Simulation summary

We ran r²SCAN+U on GaMoO<sub>3</sub> (space group #148) and found that its net magnetic moment μ is 0.00 μB per atom.
We ran DFT-r2SCAN on ZrIrB2 (space group Pnma) and found that its net magnetic moment μ is 0.00 μB per atom.
We ran r²SCAN+rVV10 on Mn<sub>2</sub>Au<sub>3</sub>Sb<sub>3</sub> (space group #144) and found that its net magnetic moment μ is 1.06 μB per atom.
When Nb<sub>2</sub>VO<sub>5</sub> (space group #9) is calculated with r²SCAN+U, the net magnetic moment μ is 0.00 μB per atom.
When Ga2CrO5 (space group C2/m) is calculated with r²SCAN+U (remark: the magnetic order is undecided), the net magnetic moment μ is 0.25 μB per atom.
When NiCr<sub>3</sub>O<sub>6</sub> (space group #141) is calculated with r²SCAN+U (remark: the magnetic order is undecided), the net magnetic moment μ is 0.60 μB per atom.
We ran r²SCAN+U+rVV10 on Bi<sub>2</sub>NiHfO<sub>6</sub> (space group #11) and found that its net magnetic moment μ is 0.00 μB per atom.
When LiYCu2O4 (space group I4/mmm) is calculated with r²SCAN+U, the net magnetic moment μ is 0.00 μB per atom.
We ran DFT-r2SCAN on BN (space group P63/mmc) and found that its net magnetic moment μ is 0.00 μB per atom.
We ran r²SCAN+rVV10 on SeO<sub>2</sub> (selenium(IV) oxide) (space group #66) and found that its net magnetic moment μ is 0.00 μB per atom.
When FeIn2SiSe6 (space group P-1) is calculated with r²SCAN+rVV10, the net magnetic moment μ is 0.00 μB per atom.
Measurements on Co2FeSi (Fm-3m) find a saturation moment per atom of 1.492 μB (L2_1 Heusler, 5 K, SQUID magnetometry). When Heusler Co<sub>2</sub>FeSi is calculated with r²SCAN+rVV10, the net magnetic moment μ is 1.50 μB per atom.
When TiV<sub>2</sub>C<sub>3</sub> (space group #12) is calculated with DFT-r2SCAN, the net magnetic moment μ is 0.00 μB per atom.
We ran DFT-r2SCAN on CoAl<sub>2</sub> (space group #12) and found that its net magnetic moment μ is 0.00 μB per atom.
We ran DFT-HSE06 on CrWO<sub>4</sub> (space group #12) and found that its net magnetic moment μ is 0.00 μB per atom.
When NiTi<sub>6</sub>N<sub>7</sub> (space group #11) is calculated with DFT-r2SCAN (remark: the magnetic order is undecided), the net magnetic moment μ is 0.06 μB per atom.
When Ti<sub>5</sub>Ge (space group #12) is calculated with DFT-r2SCAN (remark: the magnetic order is undecided), the net magnetic moment μ is 0.00 μB per atom.
When β-cuprous aluminate is calculated with DFT-r2SCAN, the net magnetic moment μ is 0.00 μB per atom.
When AgNi2N4F5 (space group I4/mmm) is calculated with r²SCAN+rVV10, the net magnetic moment μ is 0.00 μB per atom.
When Sc2MnAlB2 (space group Cm) is calculated with DFT-r2SCAN, the net magnetic moment μ is 0.00 μB per atom.
We ran r²SCAN+rVV10 on BiGeS<sub>4</sub> (space group #147) and found that its net magnetic moment μ is 0.00 μB per atom.
When V<sub>3</sub>In<sub>2</sub>Sn<sub>5</sub> (space group #42) is calculated with DFT-r2SCAN, the net magnetic moment μ is 0.00 μB per atom.
When BiGaO<sub>3</sub> (space group #161) is calculated with optB86b-vdW, the net magnetic moment μ is 0.00 μB per atom.
When NiPd<sub>2</sub>Au<sub>2</sub> (space group #12) is calculated with DFT-r2SCAN, the net magnetic moment μ is 0.23 μB per atom.
We ran DFT-r2SCAN on LiNi<sub>4</sub>O<sub>8</sub> (space group #216) and found that its net magnetic moment μ is 0.08 μB per atom.
When ZrTaV<sub>2</sub>Se<sub>6</sub> (space group #146) is calculated with r²SCAN+rVV10, the net magnetic moment μ is 0.00 μB per atom.
When CrIrSi2 (space group P21) is calculated with DFT-r2SCAN, the net magnetic moment μ is 0.25 μB per atom.
When GdNbSiN<sub>4</sub> (space group #33) is calculated with DFT-r2SCAN (remark: the magnetic order is undecided), the net magnetic moment μ is 0.00 μB per atom.
We ran r²SCAN+rVV10 on W<sub>3</sub>Se<sub>6</sub>S<sub>4</sub> (space group #5) and found that its net magnetic moment μ is 0.00 μB per atom.
When Mn<sub>2</sub>Ga<sub>2</sub>AlSi (space group #25) is calculated with DFT-r2SCAN (remark: the magnetic order is undecided), the net magnetic moment μ is 0.00 μB per atom.
We ran r²SCAN+rVV10 on PdTe4 (space group P-3m1) and found that its net magnetic moment μ is 0.00 μB per atom.
We ran DFT-r2SCAN on ordered Hg<sub>0.5</sub>Zn<sub>0.5</sub>As<sub>2</sub> (space group #5) and found that its net magnetic moment μ is 0.00 μB per atom.